Simulation summary

Formula	Space group	System	Theory	Remark	Result	lab value
magnesium fluoride (MgF2)	Pnma, orthorhombic	-	a learned potential, on slabs that it relaxed and DFT didn't	-	weighted surface energy ⟨γ⟩ from the Wulff construction (slabs optimised with an ML potential, not with DFT) 0.70 J m-2; Wulff area fraction of the main facet family from slabs relaxed with a machine-learning potential but not with DFT 26 %; flatness of the equilibrium crystal shape from slabs relaxed with a machine-learning potential rather than DFT 1.12; elongation of the equilibrium crystal shape from slabs relaxed with a machine-learned potential rather than DFT 1.15; Wulff shape sphericity (MLIP-relaxed slabs, no DFT relaxation) 0.94	-
diamond (C), doped with 10^18.65 cm⁻³ B, grown at 1700 °C	-	-	VASP (PBEsol with hybrid band edges)	-	log10 of the free hole concentration p in cm⁻³ 16.26; log10 of the solubility limit in cm⁻³ 19.76; supersaturation expressed as a chemical potential difference -0.761 eV	-
barium uranate (BaUO4)	R-3m, rhombohedral	-	r2SCAN	-	cell volume per atom 15.0 Å3/atom	-
CuSe2	Pnnm	(101) surface	r2SCAN	-	surface energy γ 0.25 J m-2	-
Zn3S2Cl2	C2, monoclinic	-	r2SCAN	-	total magnetic moment per atom 0.00 μB/atom	-
beryllium-doped BP with a dopant concentration of 10^19.6 cm⁻³, annealed at 600 °C after growth at 1050 °C, an anion share of 0.5 and a hydrogen partial pressure of 10^−1 bar	-	-	HSE (25% exact exchange, 33% in cubic BN) defect energies in mass action	-	log10 of the free hole concentration p in cm⁻³ 19.60; supersaturation expressed as a chemical potential difference 0.522 eV	-
delafossite copper gallium oxide	R-3m, rhombohedral	-	HSE06	-	calculated smallest direct gap 3.84 eV	CuGaO2 (Pna21): band gap = 1.47 eV (powder, diffuse reflectance absorption edge)
Si: the Si(001) surface with 1 B and 1 C added, structure 6e8821	-	-	our DFT code (PBEsol)	-	ΔE vs. initial structure -1.14 eV	-
HF with O=C(O)C(Cl)(Cl)Cl as an additive (temperature 210 °C, pressure 500 Pa)	-	-	B3LYP-D3(BJ)	the pressure is the additive's, beside 1,000 Pa of HF	helper's saddle-point energy on nitride -0.45 eV; saddle-point energy on oxide with the helper molecule 0.22 eV	-
NdPaN2Se	Pnnm	-	r2SCAN	-	K_0 121 GPa	-
Ru: the Ru(0001) surface with 1 C, 1 Ru and 3 H added, structure 5bfcaf	-	-	r2SCAN	-	ΔE vs. initial structure -0.59 eV	-
BaErCu3Zn	P3m1, trigonal	-	r2SCAN	-	ΔH_f -0.19 eV per atom	-
LaNiIn	P-62m	compare: structure	PBEsol against the same structure	-	PBEsol energy above the lower-energy polymorph reported for this attempt 25 meV atom⁻¹	-
WMoSi3	P4/nmm	-	r2SCAN	-	cell volume per atom 13.6 Å3/atom	-
hexagonal boron nitride	-	-	r2SCAN+rVV10	-	mass density 2.34 g/cc; formation energy ΔE_cp relative to the most competing phases -1248 meV atom⁻¹; atomization energy per atom 6.94 eV per atom	density = 2.27 g/cm³ (hexagonal, ceramic, sintered), cohesive energy = 6.6 eV per atom (hexagonal)
YCu2	Imma, orthorhombic	-	r2SCAN+rVV10	-	total magnetic moment per atom 0.00 μB/atom	-
V3Zn2Ga2Al5	P4/mmm, tetragonal	-	r2SCAN	-	mass density 5.45 g/cc; formation energy ΔE_cp relative to the most competing phases 4 meV atom⁻¹; atomization energy per atom 3.65 eV per atom; density of states at the Fermi energy 0.29 per eV per atom	-
Sr3CrN4	Pbca	-	r2SCAN	-	mass density 4.51 g/cc; formation energy ΔE_cp relative to the most competing phases -39 meV atom⁻¹; atomization energy per atom 4.59 eV per atom	-
Pd2In3	P-3m1, trigonal	(01-11) facet	RPBE	-	RPBE-calculated carbon adsorption energy ΔE_C* 4.51 eV; RPBE adsorption energy of CH3 0.93 eV; RPBE adsorption energy of C relative to that of CH3 3.58 eV	-
isolated Pb atom in bulk Ag subjected to −0.8 GPa at 750 °C	-	-	PBEsol	positive pressure is hydrostatic tension	exchange barrier E_ex 0.334 eV; jump attempt frequency 1.63 THz	-
eta-Hf3N2	R-3m, rhombohedral	(01-15) facet	r2SCAN	-	surface energy γ 1.81 J m-2	-
HfO2: monoclinic HfO2 with 2 C and 2 F added, and 2 O removed, structure b25f2f	-	-	our DFT code (PBEsol)	-	ΔE vs. initial structure -1.03 eV	-
SiO2: α-quartz with 1 C, 2 O and 1 H added, and 1 Si removed, in charge state +1, structure 486a76	-	-	our DFT code (PBEsol)	-	ΔE vs. initial structure -0.32 eV	-
WPt	Pmma, orthorhombic	-	PBE	-	cell volume per atom 15.5 Å3/atom	-
Ir2GaBi2	P-3m1, trigonal	-	r2SCAN	-	ΔH_f -0.06 eV per atom	-
LiNO3	R-3c	-	rev-vdW-DF2	-	mass density 2.39 g/cc; formation energy ΔE_cp relative to the most competing phases -276 meV atom⁻¹	density = 2.3658 g/cm³ (293 K)
chalcopyrite cadmium germanium arsenide	I-42d, tetragonal	(110) facet	r2SCAN+rVV10	-	χ (semilocal DFT) 4.62 eV; IE (semilocal DFT) 4.96 eV	-
GaSb:Be (40% AlSb, [Be] = 10^19.65 cm⁻³, growth temperature 700 °C, anion share 0.5)	-	-	our DFT code (r2SCAN)	-	log10 of the free hole concentration p in cm⁻³ 19.65; acceptor level E_A 0.0177 eV; common logarithm of the compensating charge per cubic centimetre 13.27; log10 of the solubility limit in cm⁻³ 20.14; supersaturation expressed as a chemical potential difference -0.226 eV	-
GaAs incorporating 50% GaP and 10^19.6 beryllium atoms per cm³, grown at 720 °C with anion share 0.75 under a hydrogen pressure of 10^−1 bar and subsequently heat-treated at 550 °C	-	-	VASP (PBEsol)	-	log10 of the free hole concentration p in cm⁻³ 19.60; acceptor level E_A 0.0297 eV; common logarithm of the compensating charge per cubic centimetre 14.79; supersaturation expressed as a chemical potential difference -0.274 eV	-
AlSb-on-AlGa3Sb4 stack (AlGa3Sb4 strain +0%, cation-first sequence)	-	-	PBEsol	-	absolute value of the barrier strain 0.560 %	-
TlBi2O2Cl5	C2/m, monoclinic	-	HSE06+D3	-	calculated smallest direct gap 3.51 eV; mass density 6.23 g/cc	-
ThTe2I2	C2/m	-	r2SCAN+rVV10	-	cell volume per atom 40.1 Å3/atom	volume = 39.44 Å³/atom (diffraction)